Calculated properties

TaNbP2 (P-6m2) | vdW-DF-C09 (remark: doubtful: it includes the strain energy of another functional's geometry) | E_form: -1.02 eV atom⁻¹
LiTiAg2 (Fm-3m) | PET-OMAD-S (machine-learned potential) | E_form: 0.02 eV atom⁻¹
Al4B4N4As3P (P-6m2) | r2SCAN+D3(BJ)-ATM | average volume per atom: 15.6 Å³/atom
In₄Se₃S (P3̄m1), P3̄m1 site ordering, fraction of unlike pairs = 0% | HSE06 | calculated band gap: 1.31 eV
KLaHf2O6 (Fm-3m) | PW91 (remark: doubtful: it includes the strain energy of another functional's geometry) | E_form: -3.19 eV atom⁻¹
Cd2OTe (P3m1) | PBE | average volume per atom: 25.2 Å³/atom
cotunnite-type strontium hydride (Pnma), -3.6% (001) biaxial strain | PBE | unit-cell parameter a: 6.135 Å | cell parameter along the b axis: 3.720 Å | c-axis length: 7.468 Å | crystal density: 3.493 g/cm3 | mean distance to the closest neighbouring atom: 2.467 Å | minimum first-shell distance around H: 2.400 Å; vs lab value: SrH2 (Pnma): a = 6.382, b = 3.874, c = 7.322 Å (powder X-ray diffraction, on the paper's own axes); unstrained SrH2 (orthorhombic, Pnma): density = 3.26 g/cm³
AlBNP (P6̄m2), [11̄00]–[112̄0] shear strain: +4.5% | PBE+D3(BJ) (remark: without LO-TO splitting) | top zone-centre optical mode: 1028 1/cm